First-principles data

When AgCrSe2 (hexagonal delafossite-type, polar R3m) is measured, the saturation moment per atom is 0.7 μB (single crystal, in a saturating field, pulsed-field magnetization). Calculations on AgCrSe2 [R3m] (spins alternating (10-10) planes) with DFT (PBEsol) yield a total magnetic moment per atom of 0.00 Bohr magnetons per atom.